Simulation summary

* elemental silicon-I, neutral interstitial Li atom, simulation box of 32 atoms: SCAN computed largest gap near EF 0.854 eV, computed highest occupied to lowest unoccupied eigenvalue gap 0.000 eV [measured: undoped Si (diamond, Fd-3m): band gap = 1.11 eV (298 K)]
* Zn4CdSe5 in Cm, I incorporated on the Se sublattice (site 5 of 5), site fraction 1/15: WC (remark: doubtful: the moment doesn't fit the electron count, so bands are partly filled on this k-mesh) computed largest gap near EF 0.739 eV, computed highest occupied to lowest unoccupied eigenvalue gap 0.000 eV [measured: Cd0.2Zn0.8Se (alloy, zincblende, F-43m): band gap = 2.37 eV (film, 300 K, spectroscopic ellipsometry)]
* Ga8In2As5Sb5 in P1: PBE0+D3(BJ) (remark: doubtful: the step to a band edge, which was taken from another method's bands, may not hold here) computed largest gap near EF 0.838 eV, computed highest occupied to lowest unoccupied eigenvalue gap 0.838 eV
* Al3GaMg2O8 in R-3m, Ge incorporated on the Al sublattice, site fraction 1/6: GGA-PBE computed largest gap near EF 2.931 eV, computed highest occupied to lowest unoccupied eigenvalue gap 0.000 eV
* AlInSb2 in R3m, Sn incorporated on the Al sublattice, biaxially strained by +0.75% in the (0001) plane ({111} in cubic notation), 14.3% replaced by tin: LAK computed largest gap near EF 0.707 eV, computed highest occupied to lowest unoccupied eigenvalue gap 0.000 eV
* Al2Ga6PAs7 in P3m1: GGA-PBEsol computed largest gap near EF 0.631 eV, computed highest occupied to lowest unoccupied eigenvalue gap 0.631 eV
* Ga5AlN6 in Cm, neutral Ga vacancy (site 2 of 5), 36-atom cell: PBE0@PBE computed largest gap near EF 1.569 eV, computed highest occupied to lowest unoccupied eigenvalue gap 1.109 eV, total spin moment ms of the cell 3 μ_B, largest local magnetic moment (spin contribution) 0.226 μ_B
* Zn2SSe in P6_3mc, Cl incorporated on the S sublattice, site fraction 1/8: PBEsol+D3(BJ) computed largest gap near EF 1.307 eV, computed highest occupied to lowest unoccupied eigenvalue gap 0.000 eV
* chalcopyrite lithium gallium diselenide, Ag incorporated on the Li sublattice, site fraction 1/8: r²SCAN computed largest gap near EF 2.327 eV, computed highest occupied to lowest unoccupied eigenvalue gap 2.327 eV [measured: undoped LiGaSe2 (I-42d): band gap = 3.3 eV (powder, diffuse reflectance)]
* Zn6SSe5 in P1: AM05 computed largest gap near EF 1.462 eV, computed highest occupied to lowest unoccupied eigenvalue gap 1.462 eV
* W2SSe3 in P3m1, neutral Se on the S site, simulation box of 24 atoms: GFN1-xTB (tight binding) computed largest gap near EF 1.321 eV, computed highest occupied to lowest unoccupied eigenvalue gap 1.321 eV
* MoWS2Se2 in P-6m2, neutral Se vacancy defect, simulation box of 24 atoms: PBE0@PBE computed largest gap near EF 1.544 eV, computed highest occupied to lowest unoccupied eigenvalue gap 1.544 eV [measured: MoWS2Se2 (alloy, P63/mmc): optical gap = 1.74 eV (nanostructure, UV-Vis absorbance)]
* GeC3O8 in C2: GGA-PBEsol computed largest gap near EF 4.185 eV, computed highest occupied to lowest unoccupied eigenvalue gap 4.185 eV
* trigermanium tetranitride in I-43d: GGA-PBE computed largest gap near EF 1.596 eV, computed highest occupied to lowest unoccupied eigenvalue gap 1.596 eV
* Ti2CaBaO6 in P4mm, neutral Ti vacancy defect (5-fold site), simulation box of 30 atoms: RPBE (remark: doubtful: the moment doesn't fit the electron count, so bands are partly filled on this k-mesh) computed largest gap near EF 1.294 eV, computed highest occupied to lowest unoccupied eigenvalue gap 0.000 eV
* beta-trisilicon tetranitride in P6_3/m, C incorporated on the N sublattice (site 2 of 2), site fraction 1/16: HSE06@PBE computed largest gap near EF 3.214 eV, computed highest occupied to lowest unoccupied eigenvalue gap 1.895 eV, total spin moment ms of the cell 1 μ_B, largest local magnetic moment (spin contribution) 0.225 μ_B [measured: undoped Si3N4 (amorphous): band gap = 5.0 eV (298 K)]